First-principles data

## CaGaGeH (space group #156)
r²SCAN results
density: 4.36 g/cm³
energy above competing phases: -21 meV/atom
cohesive energy: 3.31 eV/atom

## DyThNi4 (space group F-43m)
r²SCAN results
formation energy: -0.36 eV per atom

## Ba4Y2Fe2O11 (space group Pmc21), transition: Curie
r2SCAN fit to orders results
Curie-Weiss temperature by the fit to orders: -9 K

## BaO (space group P63/mmc)
the RPA on a second structure type (on r2SCAN's orbitals) results
relative energy of the rock-salt form by the RPA: -59 meV per atom

## barringerite (diiron phosphide)
r²SCAN results
volume: 10.9 Å³ per atom
experiment: volume = 11.46 Å³/atom (295 K, diffraction)

## CeGeTi (space group #139)
r²SCAN results
density: 6.30 g/cm³
energy above competing phases: -29 meV/atom
cohesive energy: 4.90 eV/atom
states at Fermi level: 0.45 per eV per atom

## phosphorus nitride imide (PN2H) (space group #19)
HSE results
calculated least direct gap: 6.27 eV

## Cu4Mo5O17 (space group #2)
r2SCAN+U results
bulk modulus: 78 GPa

## Sr-åkermanite (distrontium magnesium disilicate)
r²SCAN results
density: 3.68 g/cm³
energy above competing phases: -18 meV/atom
cohesive energy: 6.12 eV/atom

## cobalt monotelluride (CoTe) (space group #194)
the RPA on formation and cohesion (on r2SCAN's orbitals) results
cohesive energy by the RPA: 3.19 eV per atom

## BaCu4O4 (space group #125)
r²SCAN results
formation energy: -1.11 eV per atom

## Ca2CoRu3B4 (space group C2)
r²SCAN results
volume: 13.8 Å³ per atom

## B2CaMgO5 (space group #14)
r²SCAN results
magnetic moment: 0.00 μB per atom

## Al2PSb (space group #122)
r²SCAN results
formation energy: -0.47 eV per atom

## Li4ZnN2 (space group R-3m)
r²SCAN results
volume: 10.2 Å³ per atom

## BaCuN(11-2) (space group #15)
r²SCAN results
surface energy: 0.83 J/m²

## Ba3N4O9Si6 (space group #143)
r²SCAN results
formation energy: -2.64 eV per atom

## spinel manganese(II) chromite
r2SCAN+U results
formation energy: -2.34 eV per atom

## As4Be2GeSn (space group #82)
HSE results
magnetic moment: 0.00 μB per atom

## C15 HfNi2
GGA-PBEsol results
bulk modulus: 198 GPa

## NSi3V5 (space group #193)
r²SCAN results
formation energy: -0.78 eV per atom

## alpha-zinc pyrovanadate (space group #15)
a fit to the RPA's screening (on r2SCAN's bands) results
inverse range of the screening: 1.32 Å⁻¹

## Ga4Ir2Mn (space group #166)
r²SCAN results
remark: the magnetic order is undecided
largest atomic moment: 3.64 μB
magnetisation: 0.38 T
size of the spin polarisation at Fermi level: 28 %
lead of parallel spins over the best other order: 6 meV per magnetic atom

## Na4LiH5 (space group Immm)
HSE results
calculated band gap: 4.85 eV